Simulation summary

crystal  space group  system  theory  remark  result  experimental value
HfZrO4  Pc  +2% biaxial strain in the (010) plane  DFT-PBEsol  -  hole eff. mass (directional harmonic avg.) 1.808 m0; E(ε) − E(0) 11.47 meV atom⁻¹; mean in-plane normal stress in the tension-positive convention 8.600 GPa  -
Al2PAs  R3m  -  DFT-PBEsol  -  mean electronic dielectric constant ε_∞ 8.819  -
magnesiochromite (magnesium chromite)  -  uniaxial strain ε = -2.4% along [111]  DFT-PBEsol  not the ground state  hole eff. mass (directional harmonic avg.) 3.523 m0; maximum spin magnetic moment on a single atom 2.835 μB; E(ε) − E(0) 4.740 meV atom⁻¹; uniaxial normal stress (compression negative) -5.899 GPa  unstrained MgCr2O4 (Fd-3m): ordered moment 2.63 μB (for Cr, 4.2 K)
rock-salt zirconium nitride  Fm-3m, no. 225  -  vdW-DF2  -  computed bandgap 0.00 eV  band gap 0 eV (NaCl type, a metal, no gap)
rhombohedral InGaZnO4 (IGZO)  R3m, no. 160  +2.4% biaxial strain in (0001), no Poisson relaxation  SevenNet-l3i5 (machine-learned potential)  -  E(ε) − E(0) 14.25 meV atom⁻¹; mean in-plane normal stress in the tension-positive convention 7.357 GPa  -
hexagonal Hf2Al3C4  P6_3/mmc, no. 194  -  DFT (LDA)  -  computed bandgap 0.00 eV  -
trigonal Sr2SbCl  P3m1, no. 156  -  HSE06@PBE  -  computed bandgap 1.77 eV  -
zinc-blende indium antimonide  -  -  DFT-HSE06  -  computed bandgap 0.21 eV  band gap 0.17 eV (zincblende, 300 K)
tetragonal In2NSb  P-4m2, no. 115  -  DFT-r2SCAN  -  avg. Fermi velocity v_F 4.553 10⁵ m/s  -
demicheleite-(Cl) (bismuth sulfochloride)  -  -  PBE+D3(BJ)  -  volume 25.3 Å^3/atom  volume 25.33 Å³/atom (diffraction)
monoclinic indium monoselenide  -  -  WC  -  computed bandgap 0.47 eV  InSe (phase not stated): band gap 1.26 eV
YGaAl2N4  P-42m  +5.4% shear strain between [110] and [001]  RPBE  -  hole eff. mass (directional harmonic avg.) 1.775 m0  -
hexagonal CrNbVN3  P-62m, no. 189  -  DFT-PBEsol  -  computed bandgap 0.00 eV  -
tetragonal ordered Mg0.75Zn0.25O  P4/mmm, no. 123  uniaxial strain ε = -3.6% along [001]  DFT-PBE  -  E(ε) − E(0) 9.392 meV atom⁻¹; uniaxial normal stress (compression negative) -8.901 GPa  -
Sc3InGa2N6  P3m1  -1.2% biaxial strain in the (0001) plane  DFT-PBEsol  -  volume 10.6 Å^3/atom  -
orthorhombic Pt3Zn5  Pmm2, no. 25  +1.5% biaxial strain in (001), no Poisson relaxation  DFT-PBE  -  computed bandgap 0.00 eV  -